Simulation summary

Q: What does r2SCAN give for orthorhombic ordered CdS0.8Se0.2 in No. 44?
A: The enthalpy of formation is -0.8 eV atom⁻¹.

Q: What does PBEsol+DMFT give for paramontroseite VO2 in No. 62 ((010) biaxial strain, ε_∥ = +2.4%, ε_⊥ = 0)?
A: The maximum long-time d-shell magnetic moment in the paramagnetic phase is 0.735 Bohr magnetons, the maximum short-time (τ = 0) d-shell moment is 1.589 Bohr magnetons and the quasiparticle mass enhancement factor m*/m_b is 2.222.

Task: estimate the HSEsol result for W2TiCr3 in Amm2.
Answer: cell volume per atom 13 Å³/atom

Experimentally, HfSiO4 (I41/amd) has a Young's modulus of 297 GPa (powder, nanoindentation).
Q: What does PBEsol give for HfSiO4 in I41/amd?
A: The Hill shear modulus is 111.0 GPa, the E_VRH is 287.7 GPa, the c11 is 441.3 GPa, the c12 is 73.32 GPa, the c13 is 152.9 GPa and the c33 is 491.8 GPa.